{"formula": "Sn2Si3", "sg": "Imm2, no. 44", "case": "cell parameters taken from Ge2Si3", "xc": "r2SCAN+SOC", "calculated band gap [eV]": 0.00}
{"formula": "K2MgCdAs2", "sg": "P-4m2, no. 115", "xc": "GW (G0W0@r2SCAN)", "calculated band gap [eV]": 1.39}
{"formula": "PbZn3Se2Te2", "sg": "R3m, no. 160", "case": "cell parameters taken from HgZn3Se2Te2", "xc": "SCAN+rVV10", "calculated band gap [eV]": 0.82}
{"formula": "Cd3In2GaP3Se3", "sg": "Cm, no. 8", "case": "-0.8% isotropic strain within the (010) plane", "xc": "r²SCAN", "calculated band gap [eV]": 1.02}
{"formula": "Al3BP4", "sg": "P-4m2", "case": "on the lattice of Ga3BP4", "xc": "r2SCAN0", "calculated band gap [eV]": 2.50}
{"formula": "Hg2ZnSeTe2", "sg": "Imm2, no. 44", "case": "at a pressure of 4.5 GPa", "xc": "PBEsol0", "calculated band gap [eV]": 1.09}
{"formula": "V10InGa", "sg": "C2/m, no. 12", "case": "-2% isotropic strain within the (100) plane", "xc": "GGA-PBEsol", "calculated band gap [eV]": 0.00}
{"formula": "SnCd4Se5", "sg": "I-4, no. 82", "case": "+3% isotropic strain within the (001) plane", "xc": "B3LYP", "calculated band gap [eV]": 2.22}
{"formula": "zinc-blende BeO", "case": "at a pressure of 8 GPa", "xc": "r²SCAN", "calculated band gap [eV]": 7.85, "measured": "BeO (P63mc) at ambient pressure: band gap 10.6 eV"}
{"formula": "SrTiO3", "sg": "R-3c", "xc": "DD-RSH-CAM", "calculated band gap [eV]": 4.26, "measured": "SrTiO3 (perovskite): band gap 3.2 eV (approximate value)"}
{"formula": "LaAg", "sg": "Cmcm, no. 63", "xc": "optB88-vdW", "calculated band gap [eV]": 0.00, "measured": "LaAg (Pm-3m): band gap 0 eV (a metal, no gap)"}
{"formula": "LaPtNiAl", "sg": "R3m, no. 160", "xc": "HISS+SOC", "calculated band gap [eV]": 0.00}